Simulation summary

AgCuIn2Se2S2 (P-4), +1.6% biaxial strain in the (100) plane; DFT (PBE); volume: 25.4 Å³ per atom
TaVO4 (Cmmm, No. 65); PET-OMat-S (machine-learned potential); volume: 11.5 Å³ per atom
Sr3O2Se (I4/mmm, No. 139); vdW-DF-cx; volume: 22.3 Å³ per atom
PrBi2O4I (P4/mmm, No. 123), uniaxial strain ε = -1% along [100]; DFT (PBEsol); volume: 18.5 Å³ per atom [lab value: unstrained PrBi2O4I (P4/mmm): volume = 18.94 Å³/atom (diffraction)]